Calculated properties

Q: What does PBEsol give for Sc3Ta3AlGaN2 (Amm2)?
A: The enthalpy of formation is -0.9 eV/atom.

Task: estimate the PBE result for the (010) facet of Li2PdO2 (Immm) (7.6-Å-thick slab).
Answer: surface energy per unit area 0.6 J/m^2

Task: estimate the PBE result for ordered InP0.5Sb0.5 (P3m1).
Answer: a 4.440 Å and c 7.331 Å

Task: estimate the AM05 result for Si3CSn2 (Imm2).
Answer: enthalpy of formation 0.5 eV/atom

Q: What does BLYP give for a (100) thin film of GaAlO3 (~12 Å thick, indexed on the ordered crystal's axes, outermost Al replaced by In)?
A: The conduction band minimum below the vacuum level is 4.2 eV.

Task: estimate the PBEsol result for N-site O in delta′-Ti2N (I4_1/amd) (substitution level 1/10).
Answer: a 4.106 Å, c 8.754 Å, average of the 6 shortest interatomic distances from the doping site 2.065 Å and lattice volume change on a per-atom basis -0.191 %

Task: estimate the r2SCAN+D3(BJ) result for ordered Si0.5Ge0.5C (P-4m2).
Answer: atomic volume 11 Å³ per atom

Task: estimate the PBEsol result for ordered NiGe0.5Si0.5 (Pmc2_1).
Answer: DOS at EF 0.281 states/eV per atom

Task: estimate the PBEsol result for the (10-10) facet of wurtzite CdTe (4.0-Å-thick slab).
Answer: VBM depth below vacuum 5.4 eV
In the lab, CdTe (F-43m) shows an ionisation energy of 5.78 eV.

Q: What does HSE06 give for In3GaP4 (P1)?
A: The calculated widest DOS gap near the Fermi level EF is 1.594 eV and the calculated E_gap (HOMO-LUMO) is 1.594 eV.
In the lab, In0.75Ga0.25P (P63mc) shows a band gap of 1.6 eV (nanostructure, 10 K, photoluminescence assigned to band-to-band emission).

Task: estimate the PBE result for TaGe2 (P6_222).
Answer: near-Fermi-level density of states (DOS, window half-width ≈ 0.2 eV) 0.375 states/eV per atom

Q: What does PET-OMat-S (machine-learned potential) give for Zr substituting for Ta in TaP (P-6m2) (under -1.2% of biaxial strain in the (0001) plane, 1 in 18)?
A: The ΔE_sub is -0.5 eV.